compound  space group  system  theory  remark  result  experiment
AgBa2SbO6  I4/m  uniaxial strain ∥ [001]: +2.4%, transverse dimensions constant  DFT-HSE06  -  calculated band gap 2.12 eV  -
Pd8Cu  I4/mmm  -  DFT-PBEsol  without LO-TO splitting  highest zone-center phonon frequency 213 cm⁻¹  -
CuPt5P  P4/mmm  (001) biaxial strain, ε = +1.5%  WC  -  density of states within about 0.2 eV of the Fermi level 0.820 states/eV per atom  -
Mn3B4  Immm  -  DFT-PBEsol  -  volume 7.8 Å³ per atom  volume 8.24 Å³/atom (diffraction)
Cu6Pt3NiSc6  P-6  -  DFT-HSE06  -  density of states within about 0.4 eV of the Fermi level 0.502 states/eV per atom  -
WPbS2Se2  P-3m1  -  vdW-DF3-opt1  -  calculated band gap 0.00 eV  -
Cr2Ta2Ti2C3  C2/m  -  DFT-PBEsol  -  density of states within about 0.2 eV of the Fermi level 0.466 states/eV per atom  -
ZrTaMo4  Cmmm  +1.2% shear strain between [010] and [001]  CHGNet 0.3.0 (machine-learned potential)  -  energy relative to the unstrained cell 0.095 meV/atom; shear stress 0.120 GPa  -
Al2CuO4 spinel  -  uniaxial [001] strain of +1%  HSE12  -  net magnetic moment 0.14 μB per atom  -
Zn6CdSe7  R3m  -  TASK  -  calculated smallest direct gap 2.380 eV  -
H3PO4  Cm  at 1 GPa  rev-vdW-DF2  doubtful  hole mass (harmonic mean over directions) 2.996 m_e  -
V3Al2C2N3  R3m  -  SevenNet-l3i5 (machine-learned potential)  -  formation energy -0.79 eV per atom  -